Simulation summary

Crystal & Symmetry & Case & Method & Remark & Result & observed \\
\hline
Co7Ge2Si2 & P3m1 & neutral Co vacancy (site 2 of 7), 33-atom cell, from the pure elements & DFT-HSE06 & doubtful: it includes the strain energy of another functional's geometry & formation enthalpy -2.9 eV & - \\
Mo₂CrCN₂ & #187 & (112̄0) face, film 7.0 angstroms in thickness & DFT-r2SCAN & - & average nearest-neighbor distance ⟨dNN⟩ 2.021 angstrom; height difference between the highest and lowest nuclei in the film 5.564 angstrom; minimum distance between any two atoms 1.874 angstrom & - \\
ordered MoSe₁.₅Te₀.₅ & #12 & - & OFR2 & - & theoretical bandgap energy 0.8 eV & MoSe1.5Te0.5 (alloy, P63/mmc): optical gap = 1.42 eV (1 layer, photoluminescence peak) \\
Ag₃AsO₄ & #218 & - & TM & - & density of states within about 0.4 eV of the Fermi energy 0.303 states/eV per atom & - \\
RhYBC & #129 & neutral C antisite on the B site, 32-atom supercell & optB86b-vdW & - & density of states within about 0.4 eV of the Fermi energy 0.418 states/eV per atom & - \\
SnTa₄C₂P & #187 & - & r2SCAN+SOC & doubtful: it includes the strain energy of another functional's geometry & formation energy -0.6 eV/atom & - \\
MoLaN₃ & #11 & - & DFT-r2SCAN & doubtful & harmonic average of the effective mass of holes over crystal directions 1.084 m_e & - \\
WSTe & - & neutral Te vacancy in a sheet, vs. pure elements, 48 atoms/cell & r2SCAN+rVV10 & - & formation enthalpy 1.6 eV & - \\